r2SCAN gives Ba2IrScO6 in P4/mmm (P4/mmm order with 67% unlike pairs) a net magnetic moment of 0.20 μB/atom.
r2SCAN predicts that AgFeSnSe4 in Imma, no. 74 has a net magnetic moment of 0.14 μB/atom.
mBEEF gives TiCo2Sn in P4/mmm, no. 123 (+0.5% biaxial strain in the (001) plane) a net magnetic moment of 0.52 μB/atom. When unstrained TiCo2Sn (phase not stated) is measured, the saturation moment per atom is 0.492 μB (5 K, SQUID magnetometry).
r²SCAN-L gives Mn4Pt2Pd2CoNi3 in I4mm, no. 107 a net magnetic moment of 1.62 μB/atom.
PBEsol predicts that MnPt in Pmma, no. 51 has a net magnetic moment of 0.00 μB/atom.
r2SCAN predicts that SmMgPO in R-3m has a net magnetic moment of 1.25 μB/atom.
r2SCAN gives HfTaMoS6 in R3 a net magnetic moment of 0.33 μB/atom.
AM05 predicts that CrFe5Al4 in P4/mmm, no. 123 (+2.25% uniaxial strain along [001]) has a net magnetic moment of 0.04 μB/atom.
HSE06 predicts that Tl2MnSiTe4 in I-42m, no. 121 has a net magnetic moment of 0.00 μB/atom.
rSCAN predicts that Cu2MnSiS3Se in Cm, no. 8 (at 5 GPa) has a net magnetic moment of 0.62 μB/atom.
GAM predicts that Mn3Fe7Ni2Pd2 in P4mm, no. 99 (remark: doubtful: the result may owe much to the strain of another method's geometry) has a net magnetic moment of 2.24 μB/atom.
HISS predicts that Co5Al3 in P3m1 (on the lattice of Cu5Al3) has a net magnetic moment of 1.18 μB/atom.
HSE06 gives Ag3CoCu6Al2 in Cm (on the lattice of Ru3CoCu6Al2) a net magnetic moment of 0.17 μB/atom.
WC predicts that MnFe3 in P2/m, no. 10 has a net magnetic moment of 1.74 μB/atom.
PBEsol+SOC predicts that Sc6Ru4FeCo in P4/mmm, no. 123 has a net magnetic moment of 0.11 μB/atom.
PBEsol gives L10 FeNi in P4/mmm a net magnetic moment of 1.58 μB/atom. In the lab, Fe0.5Ni0.5 (alloy, Fm-3m) shows a saturation moment per atom of 1.69 μB (experimental value quoted from Swartzendruber et al.).